Si$_{0.5}$Ge$_{0.5}$(100)-(2×1):Cl surface (one Cl on each dimer atom) with 13.1 O per nm² then adsorbed, 1.23 nm² supercell; r2SCAN+rVV10 (remark: a rebuilt layer, which a real surface needn't reach; one random arrangement of the alloy); pre-modification mean Bader charge of surface Ge that becomes bonded to 2 added O -0.11 e; average Bader charge on surface Ge atoms with 2 added O, after surface modification 1.21 e; d$_{bb}$(Ge–Ge), mean over intact back bonds, before modification, surface Ge bonded to 2 added O 2.440 angstrom; average backbond length to Ge after the modification for surface Ge bound to 2 of the added O (intact backbonds only) 2.473 angstrom
oxygen vacancy in amorphous In–Ga–Zn–O (In:Ga:Zn = 1:2:1), first shell of O site = 1 In + 1 Ga + 1 Zn, mean, n = 4 sites; hybrid DFT (HSE06) (remark: a learned potential made the glass; probably too shallow; leaves out levels buried in the valence band); position of the filled Kohn-Sham defect state relative to the CBM, q = 0 -1.86 eV
tetragonal rutile SnO$_2$, pair made of H in an interstitial position and a Ga atom occupying a Sn lattice site (H$_{\mathrm{i}}$–Ga$_{\mathrm{Sn}}$), ground-state structure at each charge state q; hybrid DFT (HSE06) (remark: the supercell may bias an open shell's anisotropy; not checked against measurements); formation energy relative to the unstrained crystal at -1.5% hydrostatic volume strain, charge +1, Fermi energy at the valence band edge -21 meV; formation energy relative to the unstrained crystal at +1.5% hydrostatic volume strain, charge +1, Fermi energy at the valence band edge 11 meV; strain-induced shift in formation energy under -2% in-plane biaxial strain on (001), q = +1, E$_F$ = E$_{VBM}$ -20 meV; strain-induced shift in formation energy under +2% in-plane biaxial strain on (001), q = +1, E$_F$ = E$_{VBM}$ -62 meV; strain-induced shift in formation energy for the lowest-energy defect orientation, uniaxial stress along [100], -1% strain, q = +1, E$_F$ = E$_{VBM}$ -22 meV; strain-induced shift in formation energy for the lowest-energy defect orientation, uniaxial stress along [100], +1% strain, q = +1, E$_F$ = E$_{VBM}$ -26 meV
InGaZnO4 (R3m) with Ce on 25% of the Ga sites (3.1×10²¹ cm⁻³), crystal with Ga and Zn in separate layers, periodic array of neutral dopants, at the undoped r2SCAN lattice, no spin-orbit coupling; HSE06 on r2SCAN geometries (remark: not checked against measurements; one dopant per cell can't show mixed charge states); host-band free-carrier count per dopant 0.00
hexagonal Cd$_3$Au in #185; DFT (r2SCAN); unit-cell edge length a 8.214 angstrom; c lattice constant 8.561 angstrom [expt.: a = 8.147, c = 8.511 Å (diffraction)]
Si–N bond cleavage in Si(OH)$_3$-NHBH$_2$ (a cluster model of SiBN) by HF in aqueous solution, associative attack at 1 molar etchant, with 3 more water molecules included explicitly; DLPNO-CCSD(T)/CBS//B3LYP-D4 plus ωB97M-V/SMD solvation (remark: this method missed its lab check); Gibbs free energy of the reactant complex relative to the separated reactants at 25 °C 22.4 kJ/mol; Gibbs energy of activation for TS1 measured from the separated reactants (Si-F formation and H transfer, 25 °C) 65.8 kJ/mol; free energy of the adduct intermediate relative to the isolated reactants at 25 °C 43.3 kJ/mol; free-energy change from the separated reactants to the second transition state (Si–N bond scission accompanied by hydrogen transfer) at 25 °C 77.2 kJ/mol; ΔG(separated reactants → product complex) at 25 °C -45.7 kJ/mol
gas-phase reaction MoF6 + SiH3NHSiH3 → Mo(N(SiH3)2)F5 + HF, second reactant: a molecular model of an imide bridge; surface modeled: silicon nitride; ωB97X-D3(BJ); Δ$_r$S(298 K, 1 bar) -14.7 J/(mol K); vibrational zero-point term in Δ$_r$H -6.1 kJ/mol
LiTaO3 in R3c, LiNbO3-type structure, in compression along [0001], other stresses relaxed; DFT (r2SCAN) (remark: past the first instability in r2SCAN); (V − V$_0$)/V$_0$ at 14% strain in compression -5.9 %; (V − V$_0$)/V$_0$ at 16% strain in compression -7.0 %; (V − V$_0$)/V$_0$ at 18% strain in compression -8.2 %; (V − V$_0$)/V$_0$ at 20% strain in compression -9.7 %; (V − V$_0$)/V$_0$ at 22% strain in compression -11.8 %; (V − V$_0$)/V$_0$ at 24% strain in compression -14.4 %